Calculated properties

compound & symmetry & case & measured & theory & cell volume per atom [Å^3/atom] \\
\hline
ordered Cd₀.₂₅Hg₀.₂₅Zn₀.₅S & No. 160 & - & - & r2SCAN meta-GGA & 22.5 \\
SrAl₄S₇ & No. 15 & uniaxial strain ∥ [010]: -2% & - & PET-MAD-S 1.6 (machine-learned potential) & 24.1 \\
Sc₂InAl₂GaN₆ & No. 6 & - & - & r2SCAN meta-GGA & 10.2 \\
TaNi₂Cu & No. 123 & - & - & GGA-PBEsol & 12.5 \\
LiO & P42/mmc & - & LiO (P63/mmc): volume 8.47 Å³/atom (diffraction) & BLYP & 11.4 \\
ordered SrCdSi₀.₅Ge₀.₅ & No. 99 & - & - & HSE06 hybrid DFT & 26.2 \\
TaAlSeCl4 & C2 & - & - & r²SCAN+SOC & 30.0 \\
Si₂CGe & No. 122 & (001) in-plane biaxial strain of -2.25% & - & PET-OMat-S (machine-learned potential) & 14.7 \\